Simulation summary

monoclinic ordered Hf0.5Zr0.5O2 (P2_1, #4), cell parameters taken from HfTiO4 / HSE06 / computed electronic band gap: 5.93 eV
trigonal ordered MoS1.5Se0.5 (P3m1, #156), ε_[11-20] = +3.6%, uniaxial / PBE / computed electronic band gap: 0.52 eV [lab value: MoS1.5Se0.5 (alloy, P63/mmc): optical gap = 1.79 eV (1 layer, photoluminescence)]
orthorhombic GeZr2O6 (Immm, #71) / PBE / computed electronic band gap: 0.76 eV
monoclinic Hf5ZrN6 (P2/m, #10), ε_[010] = -0.5%, uniaxial / r2SCAN / computed electronic band gap: 0.00 eV